Calculated properties

Q: What does revPBE give for LiCaBi in F-43m (remark: without LO-TO splitting)?
A: The highest zone-center phonon is 221 cm-1.

Q: What does PET-MAD-S 1.6 (machine-learned potential) give for LiAlNbP3 in Ama2 (remark: doubtful: it relaxed to a cell whose proportions differ from the given one's by over 8%)?
A: The shear modulus (Hill average) is 14.27 GPa and the Young's modulus (Hill average) is 39.50 GPa.

Task: estimate the GGA-PBEsol result for Mn6ZnGeC2 in P4/mmm.
Answer: volume 11 Å³/atom

Task: estimate the GGA-PBE result for Na4SnO4 (sodium orthostannate) in P-1, no. 2.
Answer: lattice constant a 5.950 Å, lattice constant b 5.963 Å, lattice constant c 8.970 Å, density 3.255 g/cm³, mean distance to the nearest neighbour 2.154 Å and shortest distance from O to its first shell of neighbours 1.970 Å

Task: estimate the GGA-PBEsol result for MgHgBe3S5 in R3m.
Answer: volume 18 Å³/atom

Task: estimate the TPSS result for Fe2PAsSe6 in Cm, no. 8.
Answer: calculated band gap 0.0 eV

Q: What does PET-OMAD-S (machine-learned potential) give for GaIn2N2Sb in P3m1, no. 156?
A: The elastic constant C11 is 135.2 GPa, the elastic constant C12 is 69.84 GPa, the elastic constant C13 is 30.07 GPa, the elastic constant C33 is 89.72 GPa and the elastic constant C44 is -19.83 GPa.

Q: What does GGA-PBEsol give for ZrAl3-type TlPd3 ((110)-plane biaxial strain: +1%) (remark: doubtful)?
A: The density of states within about 0.2 eV of the Fermi level is 0.369 states/eV per atom.

In the lab, Ni3Se2 (R32) shows a volume of 15.22 Å³/atom (diffraction).
Q: What does LDA give for rhombohedral trinickel diselenide in R32, no. 155?
A: The volume is 14 Å³/atom.

When Ag (Fm-3m) is measured, the volume is 17.05 Å³/atom (293 K, diffraction).
Task: estimate the EAM (force field) result for Ag (silver).
Answer: volume 17 Å³/atom

Q: What does GGA-PBE give for AlGa4InN6 in P3m1, no. 156?
A: The volume is 12 Å³/atom.

Task: estimate the PET-OMat-S (machine-learned potential) result for CuS2 (copper disulfide) in P6_3/mmc, no. 194 (remark: doubtful: it includes the strain energy of another functional's geometry).
Answer: energy relative to the Pa-3 structure 248.5 meV/atom

Q: What does GGA-PBE give for SnMn3O in R-3m, no. 166 (constrained to the Mn3SnC lattice)?
A: The magnetic moment is 0.0 μB/atom.

Task: estimate the GGA-PBE result for ordered Sn0.25Si0.25Ge0.5 in P3m1, no. 156 (-3% strain applied along the [1-100] axis).
Answer: volume 25 Å³/atom

Task: estimate the optB88-vdW result for CdSbS3 in C2/m, no. 12.
Answer: calculated smallest direct gap 0.930 eV

Task: estimate the optB88-vdW result for Ti2NbHfO8 in Cmmm, no. 65.
Answer: calculated band gap 0.0 eV